Calculated properties

NbHfC2 in R-3m; DFT-PBEsol; calculated band-gap energy: 0.00 eV
Hf3TaS3Se5, sheet, +0.5% biaxial strain in its plane; DFT-r2SCAN; work function Φ: 5.06 eV
AlTaO4 (aluminium tantalate) in P-4m2, at 3 GPa; MACE-MPA-0 (machine-learned potential); V/N: 10.0 Å³ per atom [experiment: AlTaO4 (C2/m) at ambient pressure: volume 11.73 Å³/atom (diffraction)]
Ge2SbAsTe5 in P3m1, -1% biaxial strain in the (0001) plane; rev-vdW-DF2; cell parameter a: 4.170 Å; unit cell dimension c: 17.07 Å; ρ: 6.329 g cm⁻³; avg. NN distance r_NN: 2.946 Å; minimum first-shell coordination distance d_min of Ge: 2.951 Å; longest Ge–X distance (X = first-shell neighbor): 2.998 Å